crystal, space group, method, bulk modulus [GPa], measured
AlB2-type CrB2, #191, r2SCAN+rVV10, 232, bulk modulus = 228 GPa
EuO, Fm-3m, revPBE+D3, 100, "bulk modulus = 92 GPa (single crystal, 78 K, adiabatic)"
hexagonal CdSe, -, vdW-DF2, 38, bulk modulus = 53 GPa
hexagonal close-packed Os, -, AM05, 444, "bulk modulus = 380 GPa (hcp, 298 K, annealed)"